Calculated properties

At the r²SCAN level, delafossite copper indium oxide shows a ρ_calc of 6.39 g/cm3, a ΔE vs. competing phases of 21 meV atom⁻¹ and an E_coh of 4.31 eV per atom.
According to linear response in PBEsol, LiNiBe4 (space group F-43m) has an electron-phonon coupling constant λ of 0.49.
According to a symmetry test for piezoelectricity, TlCr(SO4)2 (space group C2/m) has a maximum piezoelectric energy-harvesting FOM (e31,f)²/(ε_0ε_r) of 0.0 GPa, a piezoelectric d coefficient for hydrostatic loading of 0.0 pC/N, a max. piezoelectric shear coefficient d_shear of 0.0 pC/N and a maximum thickness-shear electromechanical coupling coefficient k² of 0.0 %.
According to r²SCAN, a (3 1 1)-oriented Hf2MnIr surface (space group Fm-3m) (ISPIN = 1) has a workfunction of 3.73 eV.
At the HSE06 level, BaNb2O3(PO4)2 (space group R-3c) shows a volume of 14.1 A^3/atom.
According to r2SCAN+rVV10, a (2 0 -1)-oriented Pb3Tb14Se24 surface (space group C2) has a γ_surf of 0.66 J m⁻².
At the r²SCAN level, Ag5Au4Zn2 (space group P2/m) shows a bulk modulus B of 110 GPa.
At the HSE06 level, GaSi3C3N (space group Pm) shows a phonon thermal conductivity along a at 300 K from the BTE with HSE06 force constants of 153.97 W/(m K), a lattice thermal conductivity along the b axis at 300 K from the Boltzmann transport equation with HSE06 of 199.63 W/(m K), a κL,c (300 K, BTE, HSE06) of 154.22 W/(m K), a phonon mean free path at which the normalized cumulative κL reaches 0.5 (BTE with HSE06, T = 300 K) of 898.1 nm, a HSE06-BTE average κ_lat at 300 K with no isotope scattering of 181.85 W/(m K) and a four-phonon scattering fraction for heat-carrying phonons at 300 K (BTE, HSE06) of 1.7 %.
At the r2SCAN+rVV10, from the optical spectrum level, Hf2Sn (space group Pnma) shows a ħω_p (Drude) of 2.25 eV.
According to r2SCAN+rVV10, a (1 1 1)-oriented Sc3HfO surface (space group P4/mmm) has a γ_surf of 1.55 J m⁻².
At the r²SCAN level, ZnSiAsP (space group I212121) shows a ρ_calc of 4.11 g/cm3, a ΔE vs. competing phases of 8 meV atom⁻¹ and an E_coh of 3.43 eV per atom.
At the r²SCAN level, a (1 1 2)-oriented Sr2TmNbO6 surface (space group Imm2) (remark: perhaps lowered by a distortion) shows a γ_surf of 1.36 J m⁻².
At the r2SCAN with the gap of HSE06, with independent particles level, ZnRuO4 (space group P2/c) (gap: HSE06, wavelength: 193, period: 100, width: 30, height: 100) shows a n_film(193 nm) of 2.18 and a film extinction coefficient at 193 nm of 1.19.
According to r2SCAN+rVV10, Ga2Ge4O11 (space group P-1) has a shear modulus of 35 GPa and a Young's modulus of elasticity of 85 GPa.
At the r2SCANh level, chalcopyrite-type CuPN2 shows a calculated min. direct gap of 3.31 eV, a ρ_calc of 5.34 g/cm3 and a ΔE vs. competing phases of -18 meV atom⁻¹.
At the r2SCANh level, Ba3Hf2O7 (space group I4/mmm) (remark: without LO-TO splitting) shows a highest optical phonon frequency at Γ of 682 cm^-1.
According to r²SCAN, La2Pd4Cu3 (space group Cmce) has a ρ_calc of 9.19 g/cm3, a ΔE vs. competing phases of 59 meV atom⁻¹, an E_coh of 4.53 eV per atom and a Fermi-level density of states of 0.38 per eV per atom.
At the r²SCAN level, CaGeO3 (calcium metagermanate) (space group P-1) shows a shear modulus of 36 GPa and a Young's modulus of elasticity of 93 GPa. Experiment gives CaGeO3 (Pnma) a shear modulus of 109.5 GPa (ultrasonic interferometry with synchrotron X-rays).
According to r²SCAN, A15 Mo3Al (space group Pm-3n) has a net magnetization of 0.00 Bohr magnetons per atom.
According to r²SCAN, Mg7Ag2 (space group P-3m1) has a ρ_calc of 3.53 g/cm3, a ΔE vs. competing phases of 41 meV atom⁻¹, an E_coh of 2.05 eV per atom and a Fermi-level density of states of 0.29 per eV per atom.
At the r2SCAN+rVV10 level, a (1 1 1)-oriented stannite Cu2HgSnTe4 surface shows a γ_surf of 0.48 J m⁻².
According to HSE06, Ca6ZrO8 (space group Fm-3m) has a calculated min. direct gap of 5.78 eV, a calculated Eg^SOC of 5.75 eV, a ρ_calc of 3.51 g/cm3 and a ΔE vs. competing phases of 6 meV atom⁻¹.
At the r2SCAN+rVV10 level, GeSi2S6 (space group C2/c) shows a bulk modulus B of 32 GPa.
At the r²SCAN level, TiWB2 (space group Amm2) shows a formation energy of -0.83 eV per atom.